How well do first-principles methods describe Yb2CN2O2 (P-3m1)?

### Lattice constant c
| source | value | notes |
|---|---|---|
| PBEsol | 8.032 Å | calculated |
| r2SCAN | 8.155 Å | calculated |
| measured | 8.115 Å | powder X-ray diffraction |

### Lattice constant a
| source | value | notes |
|---|---|---|
| PBEsol | 3.599 Å | calculated |
| r2SCAN | 3.644 Å | calculated |
| measured | 3.641 Å | powder X-ray diffraction |